{"compound": "Rh2BiAsS2", "space_group": "P21", "method": "DFT-HSE06", "electron effective mass [m_e]": 0.72}
{"compound": "Zr-Cr-Hf-Mn compound Zr2CrHf2Mn", "space_group": "Cmcm", "method": "PET-OMat-S (machine-learned potential)", "formation energy [eV/atom]": 0.1}
{"compound": "strontium tantalum boride SrTaB4", "space_group": "P6/mmm", "method": "PBEsol+SOC", "density of states within about 0.2 eV of the Fermi level [states/eV per atom]": 0.278}
{"compound": "MgNbO3", "space_group": "Cmcm", "method": "DFT-PBEsol", "calculated band gap [eV]": 0.0}
{"compound": "Pb6SSeTe4", "space_group": "Cm", "method": "MACE-MPA-0 (machine-learned potential)", "volume [Å³/atom]": 33}
{"compound": "sodium praseodymium ruthenium hydride NaPrRuH6", "space_group": "P4/nmm", "method": "r2SCAN+SOC", "remark": "doubtful: it includes the strain energy of another functional's geometry", "energy relative to the F-43m order [meV/atom]": 45.18}
{"compound": "Sc3CrHf3N8", "space_group": "R-3m", "method": "DFT-PBEsol", "volume [Å³/atom]": 11}
{"compound": "27H-SiC", "system": "ε = +1% along [11-20], all other strain components zero", "method": "DFT-PBEsol", "calculated band gap [eV]": 1.8, "lab value": "unstrained SiC (4H polytype, P63mc): band gap 3.26 eV"}
{"compound": "H3GaNF3", "space_group": "Aem2", "system": "ε_biax = +0.75% in the (010) plane", "method": "WC", "energy relative to the unstrained cell [meV/atom]": 0.264, "mean in-plane stress, positive in tension [GPa]": 0.590}
{"compound": "Cr-Ni-Au compound Cr2NiAu", "space_group": "P4/mmm", "method": "DFT-PBEsol", "magnetic moment [μB/atom]": 0.0}
{"compound": "lithium lead iodide Li2PbI4", "space_group": "Imma", "method": "DFT-r2SCAN", "volume [Å³/atom]": 36}
{"compound": "lithium ytterbium copper phosphide LiYbCu2P2", "space_group": "P-3m1", "method": "DFT-HSE06", "formation energy [eV/atom]": -0.7}